## MoCr3Al2C2 (P3m1)
PET-OMat-S (machine-learned potential) results
bulk elastic modulus: 171 GPa

## In₂Ga₂ZnCuO₈ (Pm), ε = +2% along [010], all other strain components zero
HSE06 hybrid DFT results
maximum atom-resolved spin moment: 0.771 μB

## C₆H₆N₂O₂Te (P1̄), under biaxial strain of +2% in the (001) plane, other dimensions fixed
rVV10 results
directionally averaged hole effective mass (harmonic mean): 2.430 m₀
E_strain: 0.857 meV atom⁻¹
avg. in-plane stress (+ = tension): 0.556 GPa

## C₁₄H₁₀N₄O₄ (P1̄)
r²SCAN+D3(BJ) results
cell length a: 3.629 angstrom
b-axis length: 7.535 angstrom
lattice constant c: 12.23 angstrom
crystal density: 1.530 g/cm³
average nearest-neighbor distance ⟨dNN⟩: 1.139 angstrom
shortest C–X distance (X in the first shell): 1.080 angstrom
measured: a = 3.684, b = 7.582, c = 12.451 Å (single crystal, 298 K, single-crystal X-ray diffraction, on the paper's own axes)

## CMn₂ (P3̄m1)
HSE06 hybrid DFT results
elastic stiffness c13: 35.10 GPa
elastic stiffness c33: 248.3 GPa
elastic stiffness c44: 51.65 GPa
maximum atom-resolved spin moment: 3.147 μB
Poisson's ratio (Voigt–Reuss–Hill average): 0.224
aggregate compressional wave velocity VP: 6.162 km s⁻¹

## Ca2Fe2N3 (C2/m), -0.8% uniaxial strain along [010]
DFT (PBEsol) results
electronic density of states near the Fermi level (within about 0.2 eV): 0.602 states/eV per atom
E_strain: 0.350 meV atom⁻¹
axial stress under uniaxial loading (tensile positive): -1.107 GPa

## K₂Au₂ZrTe₄ (C222)
DFT-LDA results
calculated electronic band gap: 0.42 eV

## Ba₂RhZnSe₆ (Fm3̄m)
DFT (PBEsol) results
calculated electronic band gap: 0.00 eV

## HgFeC₄N₄S₄ (I4̄)
MS-B86bl results
magnetic moment: 0.29 μB/atom

## C6N6O3 (P21), +2.25% biaxial strain in the (001) plane, other dimensions held
r²SCAN+rVV10 results
me*: 2.65 m₀

## Mn₆S₄SeTe (Cm), uniaxial strain ε = +1.5% along [001]
SevenNet-0 (machine-learned potential) results
remark: not the ground state
E_strain: 0.754 meV atom⁻¹
axial stress under uniaxial loading (tensile positive): 0.669 GPa

## BiVSe₄ (C2/m)
DFT-LDA results
electronic density of states near the Fermi level (within about 0.2 eV): 0.624 states/eV per atom
spin polarization P close to the Fermi level: 45.20 %
maximum atom-resolved spin moment: 0.643 μB

## Al₇PAs₂Sb₄ (R3m), under 4 GPa pressure
DFT (PBEsol) results
directionally averaged hole effective mass (harmonic mean): 0.276 m₀

## Mo₂STe₃ (P3̄m1), P3m1 configuration, 14% heteroatomic pairs
MS1 results
remark: doubtful: it includes the strain energy of another functional's geometry
total energy minus that of the P3m1 configuration in which 22% of pairs are unlike: 3.347 meV atom⁻¹

## CoNi₅ (P6̄2m), (0001)-plane biaxial strain: -1%
TM results
electronic density of states near the Fermi level (within about 0.2 eV): 1.395 states/eV per atom
spin polarization P close to the Fermi level: -78.55 %
maximum atom-resolved spin moment: 1.847 μB

## Fe₃In₄ (C2/m)
SCAN+rVV10 results
magnetic moment: 0.00 μB/atom